When monoclinic AsMgO6V [Cm, #8] (-0.75% uniaxial deformation along [001]) is calculated with r²SCAN, the lattice parameter a is 9.558 Å, the unit cell dimension b is 3.604 Å, the unit-cell edge length c is 6.529 Å, the ρ is 3.737 g/cm³, the mean NN distance is 1.731 Å and the smallest first-neighbour distance of arsenic is 1.650 Å.
When tetragonal ordered Zr0.6Ti0.4O2 [I4/mmm, #139] (pressure: 1.5 GPa) is calculated with GGA-PBE, the lattice parameter a is 3.537 Å, the unit-cell edge length c is 25.03 Å, the ρ is 5.612 g/cm³, the mean NN distance is 2.154 Å, the smallest first-neighbour distance of zirconium is 2.186 Å and the first-shell Zr bond distance (max.) is 2.189 Å.
When orthorhombic ordered PbZr0.5Ti0.5O3 [Pmm2, #25] (-0.75% uniaxial deformation along [100]) is calculated with GGA-PBEsol, the lattice parameter a is 3.978 Å, the unit cell dimension b is 7.938 Å, the unit-cell edge length c is 4.299 Å, the ρ is 7.946 g/cm³, the mean NN distance is 2.031 Å and the smallest first-neighbour distance of zirconium is 1.960 Å.
We ran GGA-PBEsol on orthorhombic AlCuF4 [Cmmm, #65] (remark: doubtful) and found that its lattice parameter a is 6.776 Å.
We ran GGA-PBE on YNbO4 [P-4m2] and found that its lattice parameter a is 3.593 Å, its unit-cell edge length c is 5.452 Å, its ρ is 5.799 g/cm³, its mean NN distance is 2.097 Å, its smallest first-neighbour distance of oxygen is 2.019 Å and its first-shell O bond distance (max.) is 2.605 Å. Measurements on YNbO4 (C2/c) find a density of 5.52 g/cm³.
When ferberite (iron tungstate) [P2/c, #13] (spin polarization neglected) is calculated with GGA-PBE, the lattice parameter a is 4.430 Å, the unit cell dimension b is 5.589 Å, the unit-cell edge length c is 4.944 Å, the ρ is 8.238 g/cm³ and the mean NN distance is 1.911 Å. As measured, FeWO4 (P2/c) has a = 4.742, b = 5.716, c = 4.971 Å (single crystal, 300 K, single-crystal XRD, on the paper's own axes). As measured, FeWO4 (wolframite, P2/c) has a density of 7.52 g/cm³ (298 K, X-ray diffraction).
We ran GGA-PBEsol on cubic nickel triphosphide [Im-3, #204] and found that its lattice parameter a is 7.738 Å, its ρ is 4.348 g/cm³ and its mean NN distance is 2.240 Å. In the lab, it shows a = 7.819 Å and a density of 4.16 g/cm³ (pycnometry).
We ran GGA-PBE on Fe3Co2Ni7 [Pmmm] (-3% biaxial strain in the (001) plane) and found that its lattice parameter a is 3.406 Å, its unit cell dimension b is 3.487 Å, its unit-cell edge length c is 10.89 Å, its ρ is 8.942 g/cm³, its mean NN distance is 2.437 Å and its smallest first-neighbour distance of iron is 2.437 Å.
When rhombohedral BaLaO6Sn2 [R32, #155] (pressure: 3 GPa) is calculated with GGA-PBE, the lattice parameter a is 5.964 Å, the unit-cell edge length c is 14.41 Å, the ρ is 6.839 g/cm³, the mean NN distance is 2.221 Å, the smallest first-neighbour distance of barium is 2.655 Å and the first-shell Ba bond distance (max.) is 2.655 Å.
When trigonal Li4O12V5 [P-3, #147] is calculated with PBE+U, the lattice parameter a is 5.105 Å and the unit-cell edge length c is 9.378 Å.
When TiTaGe2Si2 [F222] is calculated with r²SCAN, the lattice parameter a is 4.904 Å, the unit cell dimension b is 8.510 Å, the unit-cell edge length c is 8.671 Å, the ρ is 7.898 g/cm³, the mean NN distance is 2.572 Å and the smallest first-neighbour distance of germanium is 2.552 Å.
We ran GGA-PBEsol on tetragonal Mn3Pt [P-4m2, #115] ((001) plane strained biaxially by -0.75%) and found that its lattice parameter a is 3.633 Å, its unit-cell edge length c is 3.784 Å, its ρ is 11.97 g/cm³, its mean NN distance is 2.569 Å, its smallest first-neighbour distance of manganese is 2.569 Å and its first-shell Mn bond distance (max.) is 2.677 Å.
When orthorhombic BiKO6Sn2 [Amm2, #38] (+1% uniaxial deformation along [010]) is calculated with GGA-PBE, the lattice parameter a is 8.235 Å, the unit cell dimension b is 5.870 Å, the unit-cell edge length c is 5.913 Å, the ρ is 6.757 g/cm³, the mean NN distance is 2.159 Å and the smallest first-neighbour distance of potassium is 2.935 Å.
We ran GGA-PBEsol on InGa2N3 [I-4m2] (+2% biaxial strain in the (001) plane) and found that its lattice parameter a is 3.348 Å, its unit-cell edge length c is 13.74 Å, its ρ is 6.387 g/cm³, its mean NN distance is 2.002 Å, its smallest first-neighbour distance of nitrogen is 1.974 Å and its first-shell N bond distance (max.) is 2.141 Å.
We ran PBE+D3(BJ) on 2H-tungsten diselenide (pressure: 1.5 GPa) and found that its lattice parameter a is 3.264 Å, its unit-cell edge length c is 12.58 Å, its ρ is 9.776 g/cm³, its mean NN distance is 2.530 Å, its smallest first-neighbour distance of tungsten is 2.530 Å and its first-shell W bond distance (max.) is 2.530 Å. As measured, WSe2 (P63/mmc) at ambient pressure has a = 3.3 Å. As measured, WSe2 (hexagonal, P63/mmc) at ambient pressure has a density of 9 g/cm³.
When orthorhombic lanthanum scandate [Pnma, #62] (+3% uniaxial deformation along [001]) is calculated with GGA-PBEsol, the lattice parameter a is 5.703 Å, the unit cell dimension b is 7.972 Å, the unit-cell edge length c is 5.808 Å, the ρ is 5.832 g/cm³, the mean NN distance is 2.156 Å and the smallest first-neighbour distance of lanthanum is 2.394 Å. When LaScO3 (Pnma) is measured, a = 5.791, b = 8.095, c = 5.68 Å (diffraction, on the paper's own axes). When unstrained LaScO3 (perovskite, Pnma) is measured, the density is 5.786 g/cm³ (from unit-cell volume).
When orthorhombic Ag5NiSn2 [Pmm2, #25] (+2% uniaxial deformation along [100]) is calculated with LDA, the lattice parameter a is 4.657 Å, the unit cell dimension b is 5.683 Å, the unit-cell edge length c is 5.051 Å, the ρ is 10.38 g/cm³, the mean NN distance is 2.777 Å and the smallest first-neighbour distance of nickel is 2.723 Å.
We ran GGA-PBE on Ti2NbVO8 [Cmm2] (+2.4% uniaxial strain along [010]) and found that its lattice parameter a is 6.582 Å, its unit cell dimension b is 6.803 Å, its unit-cell edge length c is 5.967 Å, its ρ is 4.569 g/cm³, its mean NN distance is 1.925 Å and its smallest first-neighbour distance of oxygen is 1.879 Å.
When orthorhombic Fe3NiO4 [Pmmm, #47] is calculated with GGA-PBEsol, the lattice parameter a is 3.005 Å, the unit cell dimension b is 4.230 Å, the unit-cell edge length c is 5.954 Å, the ρ is 6.369 g/cm³, the mean NN distance is 2.107 Å and the smallest first-neighbour distance of oxygen is 2.095 Å.
When rhombohedral Al4Ni3Pt [R3, #146] is calculated with GGA-PBE, the lattice parameter a is 6.651 Å, the unit-cell edge length c is 8.188 Å, the ρ is 7.609 g/cm³ and the mean NN distance is 2.448 Å.
When trigonal HfTe6VZr [P3m1, #156] is calculated with PBE+D3(BJ), the lattice parameter a is 3.790 Å, the unit-cell edge length c is 19.27 Å, the ρ is 7.526 g/cm³, the mean NN distance is 2.814 Å, the smallest first-neighbour distance of hafnium is 2.856 Å and the first-shell Hf bond distance (max.) is 2.858 Å.
We ran r²SCAN on Sr2HfTiO6 [P4/mmm] and found that its lattice parameter a is 5.660 Å, its unit-cell edge length c is 4.031 Å, its ρ is 6.399 g/cm³, its mean NN distance is 2.145 Å, its smallest first-neighbour distance of oxygen is 1.950 Å and its first-shell O bond distance (max.) is 2.052 Å.
When Ge3Si [P-6m2] (+2% uniaxial strain along [0001]) is calculated with r²SCAN, the lattice parameter a is 3.942 Å, the unit-cell edge length c is 13.31 Å, the ρ is 4.562 g/cm³, the mean NN distance is 2.424 Å, the smallest first-neighbour distance of silicon is 2.396 Å and the first-shell Si bond distance (max.) is 2.421 Å.
When monoclinic CuZr [Cm, #8] is calculated with GGA-PBE, the lattice parameter a is 6.510 Å, the unit cell dimension b is 8.280 Å, the unit-cell edge length c is 5.419 Å, the ρ is 7.292 g/cm³, the mean NN distance is 2.656 Å and the conventional unit cell angle β is 105.2 °. In experiments on CuZr (amorphous), the density is 7.3 g/cm³ (metallic glass).
We ran GGA-PBEsol on tetragonal O6Pb2SnTi [P4mm, #99] ((110) plane strained biaxially by +2.4%) and found that its lattice parameter a is 4.008 Å, its unit-cell edge length c is 8.370 Å, its ρ is 8.366 g/cm³, its mean NN distance is 2.080 Å, its smallest first-neighbour distance of lead is 2.531 Å and its first-shell Pb bond distance (max.) is 3.118 Å.
We ran r2SCAN+D3(BJ) on trigonal Hf3Se8Ta2Te2 [P3m1, #156] (pressure: 1 GPa) and found that its lattice parameter a is 3.655 Å, its unit-cell edge length c is 31.23 Å, its ρ is 8.200 g/cm³, its mean NN distance is 2.654 Å, its smallest first-neighbour distance of tantalum is 2.621 Å and its first-shell Ta bond distance (max.) is 2.622 Å.
When orthorhombic Hf2O6RbSc [Amm2, #38] (pressure: 5 GPa) is calculated with r²SCAN, the lattice parameter a is 8.088 Å, the unit cell dimension b is 5.643 Å, the unit-cell edge length c is 5.864 Å, the ρ is 7.240 g/cm³, the mean NN distance is 2.082 Å and the smallest first-neighbour distance of hafnium is 2.004 Å.
When trigonal ordered Ga1.5Al0.5NP [P3m1, #156] ((11-20) plane strained biaxially by +1%) is calculated with GGA-PBEsol, the lattice parameter a is 3.521 Å, the unit-cell edge length c is 11.77 Å, the ρ is 4.325 g/cm³, the mean NN distance is 2.053 Å, the smallest first-neighbour distance of phosphorus is 2.260 Å and the first-shell P bond distance (max.) is 2.369 Å.
We ran GGA-PBEsol on orthorhombic copper cobalt tin sulfide [Fmm2, #42] (+1% uniaxial deformation along [010]) and found that its lattice parameter a is 7.538 Å, its unit cell dimension b is 7.644 Å, its unit-cell edge length c is 10.41 Å, its ρ is 4.792 g/cm³, its mean NN distance is 2.257 Å and its smallest first-neighbour distance of cobalt is 2.210 Å. Measurements on unstrained Cu2CoSnS4 (tetragonal, I-42m) find a density of 4.56 g/cm³ (calculated from lattice parameters, X-ray).
When orthorhombic gallium vanadate [Cmmm, #65] (pressure: 10 GPa) is calculated with GGA-PBEsol, the lattice parameter a is 6.208 Å, the unit cell dimension b is 6.423 Å, the unit-cell edge length c is 2.830 Å, the ρ is 5.436 g/cm³, the mean NN distance is 1.852 Å and the smallest first-neighbour distance of oxygen is 1.825 Å.
When a sheet of AlGa2Sb3Te9 is calculated with GGA-PBEsol, the lattice parameter a is 7.093 Å, the mean NN distance is 2.845 Å and the thickness excluding van der Waals radii is 6.982 Å.
When monoclinic ordered Sn0.5Ge0.5S0.5Se0.5 [Pm, #6] is calculated with r2SCAN+rVV10, the lattice parameter a is 4.511 Å, the unit cell dimension b is 3.876 Å, the unit-cell edge length c is 11.13 Å, the ρ is 5.162 g/cm³, the mean NN distance is 2.551 Å and the conventional unit cell angle β is 90.17 °.